DFT results

HSE12s predicts that Fe3Hf4Pt (No. 123) has an atomic volume of 16 Å^3/atom.

PET-OMAD-S (machine-learned potential) predicts that La4Bi3Te (P2/c) (remark: doubtful: it relaxed to a cell whose proportions differ from the given one's by over 8%) has an atomic volume of 35 Å^3/atom.

Measurements on unstrained Nb2O5 (C2/c) find a volume of 11.91 Å³/atom (diffraction). r²SCAN gives N-Nb2O5 ((001) in-plane biaxial strain of -1%) an atomic volume of 14 Å^3/atom.

HSE06 predicts that SiTa8 (No. 139) has an atomic volume of 18 Å^3/atom.

Experiment gives CuCNS (Pbca) a volume of 16.53 Å³/atom (diffraction). PET-OMat-S (machine-learned potential) predicts that β-CuCNS (R3m) has an atomic volume of 18 Å^3/atom.

Experiment gives unstrained Mg2O4Si (Pnma) a volume of 10.37 Å³/atom (298 K, diffraction). PET-MAD-S 1.6 (machine-learned potential) predicts that Mg2O4Si (No. 164) ((0001) in-plane biaxial strain of -2.4%) has an atomic volume of 10 Å^3/atom.

In experiments on unstrained AgGaO2 (Pna21), the volume is 13.59 Å³/atom (293 K, diffraction). r²SCAN gives β-AgGaO2 ((100) in-plane biaxial strain of +1%) an atomic volume of 14 Å^3/atom.

PBEsol gives Cr2Ru (No. 164) (remark: doubtful) an atomic volume of 12 Å^3/atom.

PET-OMat-S (machine-learned potential) predicts that ZrAl3-type InPd3 (uniaxial strain ∥ [001]: +1%) has an atomic volume of 16 Å^3/atom.

PET-OMat-S (machine-learned potential) predicts that PdPt2PTe (P21/m) has an atomic volume of 19 Å^3/atom.

PBEsol gives C4NbScZr2 (No. 65) an atomic volume of 12 Å^3/atom.

rVV10 predicts that C2HCl5 (No. 62) (uniaxial strain ∥ [001]: +0.8%) has an atomic volume of 21 Å^3/atom.

PET-MAD-S 1.6+D3(BJ) (machine-learned potential) predicts that C14H24Sn2 (No. 12) has an atomic volume of 11 Å^3/atom.

PET-OMAD-S (machine-learned potential) gives In2Ga2Te3S (Fmm2) an atomic volume of 27 Å^3/atom.

r²SCAN gives SrCu2O2 (I41/amd) (-1% biaxial strain in the (001) plane) an atomic volume of 14 Å^3/atom.

Experimentally, BaO5Ti2 (C2) has a volume of 12.70 Å³/atom (293 K, diffraction). rigid-ion Morse (force field) predicts that BaO5Ti2 (No. 62) has an atomic volume of 14 Å^3/atom.

PET-OMat-S (machine-learned potential) gives Cu2FeNi9 (No. 123) an atomic volume of 11 Å^3/atom.

r²SCAN gives Ga5AlN4As2 (Cm) an atomic volume of 14 Å^3/atom.

r²SCAN predicts that AlGaSe2 (No. 140) has an atomic volume of 24 Å^3/atom.

Experimentally, Cu2S4SnZn (I-4) has a volume of 20.02 Å³/atom (293 K, diffraction). PET-OMat-S (machine-learned potential) predicts that kesterite Cu2S4SnZn has an atomic volume of 20 Å^3/atom.

PBEsol predicts that Ca2Ni3Pt (No. 166) has an atomic volume of 16 Å^3/atom.

r²SCAN gives GeSe4Ta2 (No. 12) an atomic volume of 22 Å^3/atom.

MACE-MPA-0 (machine-learned potential) predicts that Ba2Pd3 (No. 166) has an atomic volume of 30 Å^3/atom.

PBEsol gives CdRb2SiTe4 (No. 121) an atomic volume of 34 Å^3/atom.